Computed values

r²SCAN+rVV10 run on W2Se3Te in P3m1, No. 156, +3% biaxial strain in the (0001) plane, other dimensions held (remark: without LO-TO splitting) finished: highest-frequency Γ mode without LO–TO splitting = 291 1/cm
GGA-PBEsol run on CuV2O6 in P-1, No. 2, +1% uniaxial strain along [001], other dimensions held finished: highest spin moment of any atom = 0.564 Bohr magnetons, E(ε) − E(0) = 0.440 meV/atom, uniaxial tensile stress (negative in compression) = 1.115 GPa; vs experiment: unstrained CuV2O6 (triclinic, P-1): ordered moment 0.7 μB (for Cu, 0 K, powder neutron diffraction with NMR extrapolation)
GGA-PBEsol run on Mg2Si in Fm-3m, +2.4% uniaxial strain along [001] finished: frequency of the lowest Γ-point optical mode (negative values denote imaginary frequencies) = 239.4 1/cm
HSE06+D3(BJ) run on W2MoS6 in Cm, No. 8, -1.2% biaxial strain in the (001) plane finished: computed VBM–CBM gap = 1.20 eV